DFT results

DFT-LDA predicts that monoclinic TaPtTe4 (space group P2/m) has a density of electronic states g(E) within roughly 0.2 eV on either side of the Fermi level of 0.618 states/eV per atom.
GGA-PBEsol predicts that hexagonal BaVSe3 (space group P6_3/mmc) (treated as non-magnetic) has a lattice parameter a of 6.928 Å, a lattice parameter c of 5.661 Å, a ρ of 6.002 g/cm³ and a mean NN distance of 2.678 Å. Experiment gives BaVSe3 (P63/mmc) a = 6.999, c = 5.862 Å (diffraction).